Relaxed structures from a DFT study of Pd on Si's site in HfSiO4 (I41/amd)

They can include metastable forms and reference structures, such as a clean host or a free molecule. Learned potentials proposed many of the starting structures, and made any amorphous part.

A periodic cell (Hf16O64PdSi15, charge -2), relaxed in HSE06 with forces of up to 0.14 eV/Å left:
96
Lattice="6.5812 -6.5812 5.9708 6.5812 6.5812 5.9708 -6.5812 -6.5812 5.9708" pbc="T T T"
O 1.2 -1.612 2.641
O -1.235 -1.617 2.688
Si 0.003 -1.638 3.728
Hf 3.157 1.651 3.755
O 3.283 -2.847 4.141
O 3.279 -0.433 4.158
O 0.004 -2.883 4.78
O 0.092 -0.501 4.876
Hf 0.004 -4.947 5.222
Si 3.297 -1.647 5.221
O -4.443 -5.032 5.566
O 4.493 -4.888 5.62
O -2.061 -4.947 5.661
O 2.082 -4.927 5.664
O 2.084 1.621 5.747
O 4.507 1.648 5.657
O 2.107 -1.689 6.321
O 4.516 -1.647 6.283
Hf 6.612 -1.626 6.612
Si 3.313 -4.954 6.729
Si -3.306 -4.945 6.713
Hf 0.014 -1.662 6.707
Hf 6.569 5.063 6.686
O 6.936 -3.576 6.781
Si 3.322 1.635 6.753
O 6.508 -6.16 6.925
O -0.005 -6.151 7.111
O -0.002 -3.736 7.116
O 6.573 0.45 7.14
O 6.569 2.883 7.144
O 3.272 -6.18 7.774
O -3.331 -6.144 7.799
O 3.38 -3.755 7.825
O -3.326 -3.708 7.753
O 3.349 0.407 7.812
O 3.323 2.85 7.824
Hf -3.318 -8.205 8.206
Hf 3.29 -8.228 8.204
Si -0.03 -4.944 8.205
Pd 6.098 -4.465 8.204
Hf 3.305 -1.667 8.206
Si 6.583 1.669 8.207
O 1.204 -8.184 8.569
O -1.237 -8.149 8.576
O -1.211 -1.685 8.588
O 1.231 -1.708 8.6
O 5.394 -1.746 8.585
O 7.819 -1.632 8.637
O -1.244 -4.93 9.267
O 1.189 -4.936 9.271
O 5.375 1.641 9.296
O 7.789 1.643 9.3
O 7.8 -4.87 9.488
Si -0.015 -8.172 9.633
O 5.214 -5.306 9.631
Si 0.004 -1.683 9.66
Si 6.592 -1.675 9.682
Hf 3.3 1.625 9.706
Hf 9.877 1.652 9.723
Hf 3.264 -4.973 9.798
O 3.28 -9.462 10.136
O 3.202 -7.051 10.109
O 3.286 -2.877 10.128
O 9.889 -2.85 10.106
O 3.329 -0.468 10.092
O 9.891 -0.427 10.138
O -0.037 -9.408 10.629
O 0.004 -6.98 10.739
O 0.016 -0.445 10.666
O 6.563 -0.444 10.747
O -0.009 -2.868 10.755
O 6.527 -2.855 10.791
Hf 0.035 -11.525 11.201
Si 3.294 -8.237 11.191
Hf 6.583 -4.979 11.18
Hf -0.041 -4.902 11.19
Si 3.286 -1.659 11.19
Si 9.873 -1.653 11.191
O 2.037 -4.948 11.644
O 4.465 -4.901 11.752
O 4.52 -8.222 12.245
O 8.646 -1.67 12.243
O 2.109 -8.147 12.275
O 11.07 -1.67 12.277
O 2.072 -1.64 12.253
O 4.486 -1.646 12.271
Si 3.23 -4.927 12.749
Hf 6.568 -1.657 12.66
O 6.584 -6.175 13.129
O 6.578 -3.708 13.125
O 3.243 -6.146 13.812
O 3.205 -3.705 13.808
Hf 3.286 -8.233 14.179
Si 6.577 -4.939 14.176
O 5.347 -4.938 15.227
O 7.814 -4.947 15.223

A periodic cell (Hf16O64PdSi15, charge -3, net moment 1 μB), relaxed in HSE06 with forces of up to 0.13 eV/Å left:
96
Lattice="6.5812 -6.5812 5.9708 6.5812 6.5812 5.9708 -6.5812 -6.5812 5.9708" pbc="T T T"
O 1.212 -1.639 2.642
O -1.23 -1.632 2.695
Si 0.015 -1.649 3.728
Hf 3.153 1.651 3.764
O 3.283 -2.851 4.155
O 3.289 -0.437 4.152
O -0.005 -2.903 4.776
O 0.186 -0.542 4.897
Hf 0.007 -4.96 5.219
Si 3.295 -1.643 5.224
O -4.444 -4.958 5.58
O 2.08 -4.944 5.65
O 4.483 -4.908 5.614
O -2.058 -4.947 5.659
O 4.52 1.65 5.662
O 2.091 1.623 5.753
O 2.11 -1.679 6.327
O 4.512 -1.633 6.283
Hf 6.601 -1.645 6.615
Si -3.297 -4.933 6.719
Si 3.306 -4.942 6.726
Hf 0.022 -1.667 6.705
Hf 6.579 5.065 6.676
O 6.788 -3.56 6.82
Si 3.331 1.644 6.753
O 6.614 -6.196 6.921
O -0.001 -6.158 7.113
O 0.01 -3.743 7.118
O 6.593 0.452 7.127
O 6.576 2.877 7.142
O 3.269 -6.17 7.771
O -3.321 -6.146 7.785
O -3.302 -3.702 7.764
O 3.27 -3.722 7.794
O 3.343 0.421 7.817
O 3.33 2.864 7.82
Hf -3.316 -8.2 8.207
Hf 3.294 -8.213 8.207
Si -0.012 -4.953 8.211
Hf 3.306 -1.654 8.207
Si 6.585 1.661 8.2
Pd 5.896 -4.446 8.306
O -1.236 -8.165 8.579
O 1.205 -8.184 8.553
O -1.222 -1.699 8.577
O 1.221 -1.688 8.597
O 5.368 -1.618 8.607
O 7.815 -1.633 8.635
O 1.202 -4.955 9.279
O -1.232 -4.936 9.266
O 5.374 1.631 9.289
O 7.792 1.629 9.295
O 7.827 -4.927 9.485
Si -0.005 -8.178 9.629
O 5.185 -5.594 9.719
Si -0.009 -1.683 9.653
Si 6.583 -1.675 9.677
Hf 3.292 1.637 9.705
Hf 9.883 1.654 9.716
Hf 3.335 -4.961 9.775
O 3.296 -9.455 10.127
O 3.114 -7.052 10.109
O 3.304 -2.852 10.101
O 9.888 -2.847 10.111
O 3.297 -0.443 10.113
O 9.889 -0.428 10.117
O 0.005 -9.416 10.62
O 0.002 -6.986 10.732
O -0.006 -2.873 10.742
O -0.017 -0.444 10.651
O 6.542 -2.855 10.788
O 6.58 -0.45 10.755
Hf 6.587 -5.004 11.128
Si 3.281 -8.231 11.184
Hf -0.018 -4.911 11.183
Si 3.293 -1.654 11.186
Si 9.877 -1.644 11.187
Hf 0.032 -11.525 11.261
O 2.056 -4.931 11.634
O 4.48 -4.752 11.754
O 4.523 -8.194 12.221
O 2.081 -1.665 12.249
O 8.655 -1.657 12.242
O 2.108 -8.191 12.286
O 4.493 -1.639 12.267
O 11.074 -1.649 12.272
Si 3.244 -4.889 12.737
Hf 6.576 -1.671 12.655
O 6.56 -6.174 13.12
O 6.605 -3.703 13.134
O 3.27 -6.135 13.778
O 3.19 -3.696 13.828
Hf 3.279 -8.226 14.171
Si 6.58 -4.939 14.176
O 7.818 -4.962 15.224
O 5.344 -4.926 15.223

A periodic cell (Hf16O64PdSi15, charge -4), relaxed in HSE06 with forces of up to 0.13 eV/Å left:
96
Lattice="6.5812 -6.5812 5.9708 6.5812 6.5812 5.9708 -6.5812 -6.5812 5.9708" pbc="T T T"
O 1.211 -1.659 2.685
O -1.231 -1.589 2.699
Si -0.004 -1.617 3.752
Hf 3.216 1.591 3.825
O 3.273 -2.877 4.175
O 3.243 -0.467 4.177
O -0.092 -2.857 4.817
O 0.113 -0.458 4.87
Hf -0.066 -4.955 5.243
Si 3.248 -1.681 5.252
O -2.103 -5.178 5.597
O 4.45 -4.952 5.633
O 2.047 -4.96 5.675
O -4.451 -4.834 5.682
O 2.054 1.639 5.671
O 4.483 1.624 5.708
O 2.042 -1.692 6.326
O 4.458 -1.614 6.318
Si 3.278 -4.95 6.738
Hf -0.082 -1.665 6.728
Hf 6.557 -1.72 6.687
Hf 6.564 5.05 6.698
Si -3.257 -4.744 6.836
Si 3.257 1.635 6.768
O 6.589 -6.222 6.985
O 6.42 -3.619 6.976
O 0.117 -3.753 7.133
O -2.434 -3.339 7.069
O -0.025 -6.16 7.172
O 6.556 0.436 7.155
O 6.561 2.866 7.16
O 3.283 -6.168 7.798
O -3.162 -6.107 7.826
O 3.303 -3.741 7.822
O 3.243 0.412 7.822
O 3.257 2.857 7.829
Hf -3.313 -8.184 8.213
Hf 3.288 -8.227 8.232
Si -0.004 -4.931 8.242
O 8.956 -4.003 8.191
Hf 3.262 -1.666 8.225
Si 6.554 1.649 8.221
O -1.24 -8.199 8.624
O 1.198 -8.203 8.611
O 1.194 -1.711 8.626
O -1.238 -1.645 8.61
O 7.765 -1.62 8.648
O 5.319 -1.645 8.678
Pd 7.189 -4.688 8.763
O -1.242 -4.886 9.303
O 1.2 -4.946 9.32
O 5.328 1.639 9.282
O 7.742 1.66 9.332
O 5.346 -5.054 9.54
Si -0.015 -8.193 9.687
Si -0.028 -1.671 9.685
Si 6.56 -1.676 9.718
Hf 9.852 1.599 9.735
Hf 3.384 -4.956 9.754
Hf 3.266 1.63 9.8
O 3.151 -7.02 10.087
O 3.218 -0.473 10.113
O 3.377 -9.417 10.156
O 3.267 -2.877 10.154
O 9.94 -2.883 10.155
O 9.858 -0.446 10.174
O -0.006 -9.414 10.706
O -0.016 -0.444 10.703
O -0.035 -6.983 10.76
O -0.028 -2.871 10.772
O 6.585 -0.443 10.791
O 6.528 -2.825 10.872
Si 3.319 -8.18 11.213
Hf -0.016 -4.922 11.229
Si 3.273 -1.655 11.212
Si 9.873 -1.662 11.213
Hf 6.487 -4.957 11.257
Hf 0.001 -11.514 11.39
O 2.032 -4.956 11.663
O 4.438 -4.916 11.755
O 4.538 -7.756 12.164
O 2.087 -8.264 12.269
O 4.487 -1.659 12.282
O 8.647 -1.683 12.279
O 11.061 -1.67 12.311
O 2.079 -1.644 12.297
Hf 6.567 -1.651 12.703
Si 3.205 -4.967 12.78
O 6.621 -6.168 13.185
O 6.573 -3.715 13.186
O 3.174 -6.179 13.848
O 3.214 -3.719 13.816
Hf 3.253 -8.429 14.133
Si 6.573 -4.945 14.255
O 5.315 -4.945 15.259
O 7.796 -4.929 15.313

A periodic cell (Hf16O64PdSi15, net moment 2 μB), relaxed in HSE06 with forces of up to 0.18 eV/Å left:
96
Lattice="6.5812 -6.5812 5.9708 6.5812 6.5812 5.9708 -6.5812 -6.5812 5.9708" pbc="T T T"
O -1.187 -1.576 2.624
O 1.223 -1.627 2.673
Si -0.001 -1.627 3.735
Hf 3.327 1.623 3.769
O 3.335 -0.446 4.143
O 3.303 -2.87 4.164
O -0.011 -2.862 4.79
O -0.077 -0.452 4.852
Hf -0.001 -4.936 5.223
Si 3.29 -1.647 5.225
O 4.484 -5.015 5.597
O -4.489 -4.858 5.605
O -2.076 -4.925 5.66
O 2.076 -4.948 5.658
O 4.523 1.64 5.653
O 2.1 1.658 5.717
O 2.067 -1.634 6.287
O 4.491 -1.602 6.307
Si -3.309 -4.937 6.717
Si 3.31 -4.937 6.715
Hf -0.016 -1.659 6.705
Hf 6.562 -1.609 6.679
Hf 6.601 4.91 6.686
Si 3.325 1.651 6.752
O 6.838 -6.19 6.875
O 6.293 -3.672 6.87
O 0.004 -6.145 7.119
O -0.002 -3.729 7.12
O 6.578 0.439 7.144
O 6.585 2.856 7.144
O -3.304 -6.161 7.778
O 3.36 -6.123 7.825
O -3.366 -3.752 7.828
O 3.309 -3.715 7.778
O 3.322 0.439 7.824
O 3.345 2.873 7.812
Hf -3.288 -8.232 8.209
Hf 3.308 -8.21 8.213
Si 0.003 -4.937 8.197
Pd 6.612 -4.907 8.21
Hf 3.287 -1.642 8.212
Si 6.581 1.648 8.223
O -1.206 -8.196 8.596
O 1.229 -8.173 8.607
O -1.229 -1.7 8.61
O 1.206 -1.677 8.597
O 5.358 -1.66 8.642
O 7.766 -1.722 8.593
O -1.205 -4.939 9.277
O 1.21 -4.932 9.276
O 5.372 1.647 9.3
O 7.789 1.642 9.301
O 5.328 -4.681 9.545
O 7.845 -5.225 9.55
Si 0.006 -8.193 9.668
Hf 3.266 -4.919 9.739
Si -0.006 -1.679 9.669
Si 6.581 -1.665 9.705
Hf 9.858 1.631 9.711
Hf 3.303 1.66 9.717
O 3.313 -9.415 10.101
O 3.297 -6.995 10.135
O 9.866 -2.878 10.134
O 3.251 -2.847 10.112
O 9.847 -0.461 10.1
O 3.277 -0.422 10.135
O 0.012 -9.419 10.703
O -0.012 -0.452 10.704
O -0.006 -6.995 10.766
O 0.005 -2.875 10.768
O 6.661 -2.845 10.816
O 6.593 -0.432 10.762
Hf -0.001 -11.518 11.101
Si 3.283 -8.22 11.195
Hf 0.005 -4.934 11.197
Si 9.879 -1.654 11.196
Si 3.291 -1.646 11.195
Hf 6.579 -4.94 11.29
O 2.061 -4.931 11.623
O 4.485 -4.948 11.688
O 4.477 -8.253 12.291
O 2.058 -8.234 12.256
O 2.09 -1.686 12.277
O 4.515 -1.66 12.255
O 8.686 -1.624 12.291
O 11.103 -1.64 12.257
Si 3.258 -4.943 12.722
Hf 6.595 -1.635 12.676
O 6.577 -6.162 13.13
O 6.587 -3.712 13.128
O 3.237 -6.166 13.781
O 3.26 -3.73 13.793
Hf 3.274 -8.243 14.177
Si 6.581 -4.936 14.181
O 5.356 -4.942 15.233
O 7.807 -4.931 15.233

A periodic cell (Hf16O64PdSi15), relaxed in HSE06 with forces of up to 0.29 eV/Å left:
96
Lattice="6.5812 -6.5812 5.9708 6.5812 6.5812 5.9708 -6.5812 -6.5812 5.9708" pbc="T T T"
O -1.201 -1.589 2.643
O 1.203 -1.581 2.65
Si -0.001 -1.622 3.737
Hf 3.326 1.639 3.779
O 3.282 -2.85 4.144
O 3.307 -0.43 4.157
O -0.004 -2.864 4.784
O -0.007 -0.461 4.869
Hf -0.001 -4.938 5.225
Si 3.292 -1.645 5.225
O -4.491 -4.931 5.6
O 4.476 -4.943 5.581
O -2.079 -4.933 5.667
O 2.072 -4.94 5.666
O 2.108 1.646 5.745
O 4.531 1.643 5.656
O 2.087 -1.655 6.306
O 4.507 -1.63 6.293
Si -3.317 -4.939 6.718
Si 3.315 -4.938 6.712
Hf 0 -1.666 6.709
Hf 6.576 -1.61 6.67
Hf 6.58 4.926 6.687
O 6.545 -6.137 6.84
O 6.526 -3.7 6.81
Si 3.34 1.645 6.763
O -0.002 -6.144 7.116
O 0.003 -3.731 7.118
O 6.585 0.441 7.147
O 6.581 2.865 7.15
O -3.347 -6.143 7.804
O 3.348 -6.137 7.807
O -3.358 -3.74 7.814
O 3.356 -3.734 7.8
O 3.349 0.426 7.825
O 3.353 2.865 7.824
Hf -3.298 -8.22 8.21
Hf 3.299 -8.219 8.21
Si 0.007 -4.938 8.196
Pd 6.636 -4.882 8.211
Hf 3.298 -1.654 8.21
Si 6.58 1.652 8.224
O -1.219 -8.17 8.595
O 1.221 -8.165 8.597
O -1.221 -1.699 8.606
O 1.218 -1.697 8.602
O 5.376 -1.702 8.617
O 7.777 -1.713 8.606
O -1.203 -4.933 9.273
O 1.22 -4.937 9.271
O 5.375 1.643 9.305
O 7.787 1.648 9.302
O 5.381 -4.974 9.58
O 7.818 -4.993 9.61
Si 0 -8.178 9.658
Hf 3.281 -4.938 9.733
Si 0.001 -1.686 9.668
Si 6.58 -1.672 9.702
Hf 3.306 1.645 9.718
Hf 9.852 1.644 9.713
O 3.299 -9.428 10.113
O 3.283 -7.008 10.13
O 3.282 -2.866 10.124
O 9.878 -2.87 10.13
O 3.295 -0.443 10.118
O 9.856 -0.449 10.108
O 0.002 -9.41 10.676
O 0.004 -0.456 10.694
O -0.002 -6.986 10.764
O 0.002 -2.876 10.772
O 6.587 -2.847 10.821
O 6.585 -0.434 10.753
Hf -0.009 -11.516 11.064
Si 3.286 -8.225 11.196
Hf 0.008 -4.929 11.195
Si 3.286 -1.651 11.195
Si 9.874 -1.651 11.195
Hf 6.584 -4.946 11.327
O 2.06 -4.934 11.619
O 4.481 -4.933 11.697
O 2.067 -8.221 12.261
O 4.488 -8.243 12.283
O 2.071 -1.655 12.267
O 11.092 -1.653 12.261
O 4.494 -1.642 12.273
O 8.671 -1.638 12.278
Si 3.251 -4.936 12.723
Hf 6.582 -1.63 12.672
O 6.58 -6.17 13.144
O 6.581 -3.703 13.14
O 3.237 -6.157 13.785
O 3.24 -3.719 13.789
Hf 3.281 -8.237 14.181
Si 6.583 -4.935 14.181
O 5.348 -4.937 15.218
O 7.815 -4.937 15.221

A periodic cell (Hf16O64PdSi15, charge +2), relaxed in DD-RSH-CAM with forces of up to 0.14 eV/Å left:
96
Lattice="6.5812 -6.5812 5.9708 6.5812 6.5812 5.9708 -6.5812 -6.5812 5.9708" pbc="T T T"
O -1.202 -1.607 2.644
O 1.188 -1.607 2.644
Si -0.007 -1.631 3.737
Hf 3.413 1.646 3.726
O 3.284 -2.844 4.141
O 3.297 -0.429 4.148
O -0.007 -2.845 4.798
O -0.006 -0.421 4.812
Hf -0.007 -4.936 5.22
Si 3.289 -1.64 5.22
O -4.522 -4.937 5.629
O -2.099 -4.936 5.643
O 2.085 -4.935 5.642
O 4.509 -4.935 5.631
O 2.089 1.645 5.638
O 4.509 1.646 5.64
O 2.085 -1.645 6.3
O 4.501 -1.631 6.293
Si -3.312 -4.936 6.704
Si 3.297 -4.936 6.704
Hf -0.007 -1.665 6.704
Hf 6.575 -1.514 6.713
Si 3.299 1.645 6.717
Hf 6.574 4.807 6.715
O 6.58 -3.686 6.949
O 6.574 -6.182 6.951
O -0.007 -6.141 7.117
O -0.007 -3.731 7.117
O 6.574 0.465 7.14
O 6.574 2.827 7.14
O -3.335 -6.131 7.797
O 3.32 -6.131 7.796
O -3.337 -3.741 7.797
O 3.322 -3.742 7.798
O 3.297 0.443 7.79
O 3.297 2.847 7.79
Hf -3.294 -8.23 8.205
Hf 3.28 -8.23 8.207
Si -0.007 -4.936 8.174
Pd 6.573 -4.933 8.206
Hf 3.28 -1.642 8.206
Si 6.574 1.646 8.237
O -1.209 -8.213 8.621
O 1.195 -8.213 8.621
O -1.209 -1.658 8.621
O 1.195 -1.658 8.621
O 5.38 -1.684 8.614
O 7.769 -1.682 8.615
O -1.188 -4.935 9.271
O 1.173 -4.935 9.271
O 5.369 1.645 9.294
O 7.779 1.646 9.294
O 5.325 -4.943 9.462
O 7.822 -4.938 9.462
Si -0.007 -8.211 9.694
Hf 3.153 -4.936 9.698
Si -0.007 -1.66 9.694
Si 6.574 -1.659 9.708
Hf 3.304 1.646 9.707
Hf 9.845 1.646 9.707
O 3.283 -9.425 10.112
O 3.269 -7.01 10.119
O 3.269 -2.862 10.119
O 9.879 -2.861 10.118
O 3.284 -0.447 10.112
O 9.866 -0.446 10.112
O -0.007 -9.42 10.773
O -0.007 -7 10.771
O -0.007 -2.87 10.771
O 6.573 -2.872 10.78
O -0.007 -0.451 10.774
O 6.574 -0.447 10.769
Hf -0.007 -11.517 11.04
Si 3.278 -8.221 11.191
Hf -0.007 -4.935 11.191
Si 3.279 -1.65 11.191
Si 9.87 -1.65 11.191
Hf 6.574 -4.937 11.342
O 2.058 -4.936 11.612
O 4.477 -4.936 11.609
O 2.067 -8.211 12.264
O 4.482 -8.226 12.27
O 2.067 -1.659 12.264
O 11.081 -1.659 12.264
O 4.482 -1.646 12.27
O 8.666 -1.647 12.27
Si 3.268 -4.936 12.688
Hf 6.574 -1.626 12.676
O 6.574 -6.143 13.118
O 6.574 -3.729 13.118
O 3.271 -6.138 13.761
O 3.271 -3.734 13.761
Hf 3.287 -8.223 14.176
Si 6.574 -4.935 14.177
O 5.367 -4.935 15.235
O 7.782 -4.936 15.235

A periodic cell (Hf16O64PdSi15, charge +1, net moment 1 μB), relaxed in DD-RSH-CAM with forces of up to 0.26 eV/Å left:
96
Lattice="6.5812 -6.5812 5.9708 6.5812 6.5812 5.9708 -6.5812 -6.5812 5.9708" pbc="T T T"
O -1.194 -1.602 2.648
O 1.194 -1.599 2.647
Si 0 -1.628 3.74
Hf 3.371 1.643 3.757
O 3.287 -2.843 4.144
O 3.305 -0.432 4.156
O 0 -2.853 4.793
O -0.001 -0.449 4.846
Hf 0.002 -4.937 5.226
Si 3.295 -1.643 5.224
O -4.495 -4.937 5.613
O 4.493 -4.937 5.61
O -2.086 -4.936 5.657
O 2.085 -4.936 5.658
O 2.107 1.644 5.695
O 4.519 1.645 5.653
O 2.096 -1.652 6.305
O 4.506 -1.632 6.292
Si -3.309 -4.938 6.712
Si 3.309 -4.938 6.711
Hf 0.002 -1.664 6.708
Hf 6.58 -1.56 6.69
Si 3.321 1.644 6.744
Hf 6.58 4.865 6.7
O 6.574 -6.154 6.897
O 6.573 -3.692 6.873
O 0 -6.139 7.121
O 0 -3.734 7.122
O 6.582 0.457 7.144
O 6.582 2.843 7.146
O -3.331 -6.132 7.803
O 3.332 -6.132 7.802
O -3.341 -3.745 7.805
O 3.341 -3.744 7.804
O 3.325 0.436 7.81
O 3.324 2.852 7.811
Hf -3.294 -8.224 8.211
Hf 3.294 -8.224 8.207
Si 0.002 -4.937 8.188
Pd 6.59 -4.905 8.211
Hf 3.294 -1.65 8.209
Si 6.581 1.649 8.232
O -1.207 -8.192 8.607
O 1.208 -8.192 8.608
O -1.207 -1.676 8.613
O 1.208 -1.676 8.614
O 5.387 -1.69 8.615
O 7.775 -1.693 8.614
O -1.192 -4.935 9.275
O 1.195 -4.935 9.275
O 5.38 1.645 9.299
O 7.784 1.646 9.299
O 5.354 -4.968 9.532
O 7.816 -4.97 9.538
Si 0 -8.194 9.674
Hf 3.215 -4.938 9.722
Si 0 -1.672 9.681
Si 6.581 -1.665 9.706
Hf 3.308 1.644 9.715
Hf 9.855 1.644 9.717
O 3.294 -9.423 10.116
O 3.277 -7.014 10.126
O 3.279 -2.861 10.126
O 9.884 -2.863 10.126
O 3.295 -0.451 10.117
O 9.867 -0.45 10.116
O 0.001 -9.409 10.72
O 0.001 -0.459 10.735
O 0.001 -6.996 10.766
O 0.001 -2.87 10.771
O 6.581 -2.855 10.8
O 6.581 -0.444 10.763
Hf -0.002 -11.516 11.065
Si 3.286 -8.224 11.196
Hf 0.001 -4.931 11.195
Si 3.286 -1.651 11.196
Si 9.876 -1.651 11.195
Hf 6.583 -4.942 11.326
O 2.065 -4.936 11.621
O 4.476 -4.937 11.661
O 2.076 -8.214 12.264
O 4.485 -8.234 12.278
O 2.076 -1.658 12.266
O 11.087 -1.658 12.265
O 4.488 -1.645 12.274
O 8.675 -1.645 12.273
Si 3.262 -4.937 12.713
Hf 6.583 -1.629 12.673
O 6.581 -6.15 13.13
O 6.581 -3.723 13.128
O 3.258 -6.144 13.78
O 3.259 -3.73 13.78
Hf 3.288 -8.231 14.184
Si 6.582 -4.935 14.181
O 5.368 -4.936 15.232
O 7.795 -4.936 15.233

A periodic cell (Hf16O64PdSi15), relaxed in DD-RSH-CAM with forces of up to 0.10 eV/Å left:
96
Lattice="6.5812 -6.5812 5.9708 6.5812 6.5812 5.9708 -6.5812 -6.5812 5.9708" pbc="T T T"
O -1.197 -1.593 2.653
O 1.196 -1.59 2.652
Si -0.001 -1.627 3.74
Hf 3.32 1.636 3.776
O 3.283 -2.843 4.144
O 3.307 -0.439 4.159
O 0 -2.863 4.785
O -0.001 -0.48 4.874
Hf 0 -4.938 5.225
Si 3.293 -1.647 5.225
O -4.478 -4.937 5.6
O 4.471 -4.939 5.591
O -2.083 -4.937 5.667
O 2.08 -4.937 5.666
O 2.117 1.646 5.736
O 4.522 1.645 5.656
O 2.098 -1.66 6.309
O 4.502 -1.632 6.289
Si -3.313 -4.941 6.717
Si 3.313 -4.94 6.715
Hf 0 -1.667 6.709
Hf 6.579 -1.595 6.657
Hf 6.579 4.934 6.697
O 6.554 -3.684 6.797
Si 3.337 1.645 6.759
O 6.564 -6.111 6.877
O 0.001 -6.137 7.118
O 0.001 -3.737 7.123
O 6.583 0.456 7.144
O 6.583 2.863 7.15
O -3.338 -6.137 7.803
O 3.339 -6.137 7.8
O -3.359 -3.746 7.807
O 3.357 -3.744 7.803
O 3.345 0.433 7.822
O 3.345 2.854 7.823
Hf -3.297 -8.221 8.209
Hf 3.298 -8.221 8.209
Si 0.003 -4.939 8.198
Pd 6.61 -4.823 8.215
Hf 3.298 -1.654 8.211
Si 6.581 1.657 8.223
O -1.211 -8.166 8.59
O 1.211 -8.166 8.59
O -1.21 -1.69 8.611
O 1.21 -1.689 8.611
O 5.385 -1.701 8.611
O 7.775 -1.707 8.61
O -1.2 -4.933 9.274
O 1.208 -4.933 9.273
O 5.381 1.646 9.3
O 7.782 1.646 9.299
O 5.381 -5.021 9.576
O 7.802 -5.031 9.596
Si 0.001 -8.173 9.651
Hf 3.273 -4.944 9.737
Si 0 -1.677 9.676
Si 6.58 -1.669 9.699
Hf 3.306 1.643 9.72
Hf 9.855 1.643 9.717
O 3.296 -9.424 10.117
O 3.277 -7.019 10.129
O 3.284 -2.863 10.127
O 9.88 -2.863 10.128
O 3.297 -0.455 10.117
O 9.863 -0.456 10.114
O 0.002 -9.396 10.665
O 0 -0.462 10.713
O 0.001 -6.988 10.757
O 0.001 -2.864 10.774
O 6.582 -2.846 10.804
O 6.582 -0.442 10.753
Hf -0.005 -11.511 11.081
Si 3.287 -8.227 11.196
Hf 0.004 -4.92 11.195
Si 3.285 -1.653 11.195
Si 9.876 -1.653 11.194
Hf 6.584 -4.958 11.311
O 2.065 -4.936 11.622
O 4.469 -4.937 11.694
O 2.077 -8.215 12.26
O 4.482 -8.242 12.28
O 2.077 -1.653 12.265
O 11.084 -1.654 12.264
O 4.486 -1.645 12.27
O 8.677 -1.645 12.27
Si 3.251 -4.937 12.723
Hf 6.582 -1.633 12.666
O 6.581 -6.159 13.142
O 6.581 -3.716 13.134
O 3.241 -6.148 13.787
O 3.242 -3.728 13.788
Hf 3.284 -8.236 14.182
Si 6.582 -4.934 14.181
O 5.36 -4.938 15.223
O 7.803 -4.938 15.225

A periodic cell (Hf16O64PdSi15, charge -1, net moment 1 μB), relaxed in DD-RSH-CAM with forces of up to 0.14 eV/Å left:
96
Lattice="6.5812 -6.5812 5.9708 6.5812 6.5812 5.9708 -6.5812 -6.5812 5.9708" pbc="T T T"
O 1.187 -1.602 2.641
O -1.222 -1.607 2.678
Si -0.001 -1.632 3.733
Hf 3.197 1.654 3.739
O 3.284 -2.834 4.141
O 3.271 -0.432 4.159
O -0.002 -2.869 4.78
O 0.077 -0.497 4.876
Hf -0.006 -4.937 5.219
Si 3.296 -1.642 5.223
O -4.446 -5.021 5.565
O 4.487 -4.893 5.629
O 4.491 1.653 5.645
O -2.074 -4.941 5.661
O 2.084 -4.921 5.663
O 2.088 1.63 5.708
O 2.112 -1.69 6.322
O 4.51 -1.637 6.281
Hf 6.612 -1.615 6.624
Si 3.303 -4.952 6.723
Si -3.311 -4.942 6.708
Hf 0.009 -1.662 6.709
Si 3.307 1.637 6.739
Hf 6.567 5.021 6.701
O 6.909 -3.61 6.782
O 6.491 -6.117 6.933
O -0.009 -6.137 7.114
O -0.006 -3.737 7.121
O 6.566 0.462 7.138
O 6.564 2.88 7.146
O 3.276 -6.165 7.779
O -3.341 -6.13 7.8
O 3.408 -3.769 7.827
O -3.336 -3.72 7.762
O 3.33 0.42 7.801
O 3.309 2.844 7.81
Hf -3.318 -8.206 8.204
Hf 3.283 -8.228 8.208
Si -0.031 -4.939 8.202
Pd 6.252 -4.612 8.204
Hf 3.305 -1.667 8.206
Si 6.578 1.669 8.209
O 1.193 -8.182 8.572
O -1.232 -8.15 8.579
O 5.407 -1.772 8.584
O -1.205 -1.671 8.601
O 1.219 -1.692 8.61
O 7.804 -1.638 8.633
O -1.242 -4.926 9.265
O 1.176 -4.928 9.273
O 5.375 1.645 9.289
O 7.776 1.647 9.297
O 7.754 -4.853 9.478
Si -0.018 -8.168 9.635
O 5.249 -5.269 9.628
Si 0.001 -1.669 9.672
Si 6.59 -1.665 9.687
Hf 3.301 1.629 9.702
Hf 9.866 1.657 9.719
Hf 3.253 -4.972 9.789
O 3.282 -9.449 10.13
O 3.22 -7.049 10.114
O 3.276 -2.872 10.13
O 9.883 -2.842 10.107
O 3.329 -0.473 10.089
O 9.883 -0.433 10.136
O -0.036 -9.391 10.641
O 0 -6.984 10.74
O 0.008 -0.45 10.703
O 6.559 -0.446 10.748
O -0.015 -2.853 10.765
O 6.532 -2.849 10.781
Hf 0.033 -11.507 11.149
Si 3.293 -8.236 11.191
Hf 6.564 -4.976 11.235
Hf -0.039 -4.903 11.192
Si 3.28 -1.657 11.188
Si 9.87 -1.65 11.191
O 2.04 -4.944 11.642
O 4.449 -4.907 11.741
O 8.653 -1.663 12.246
O 2.106 -8.162 12.266
O 4.507 -8.225 12.252
O 11.063 -1.663 12.275
O 2.07 -1.632 12.251
O 4.472 -1.645 12.269
Si 3.225 -4.925 12.747
Hf 6.562 -1.647 12.661
O 6.579 -6.159 13.13
O 6.571 -3.715 13.123
O 3.24 -6.136 13.809
O 3.207 -3.711 13.803
Hf 3.284 -8.226 14.173
Si 6.57 -4.932 14.176
O 5.354 -4.932 15.23
O 7.797 -4.94 15.222
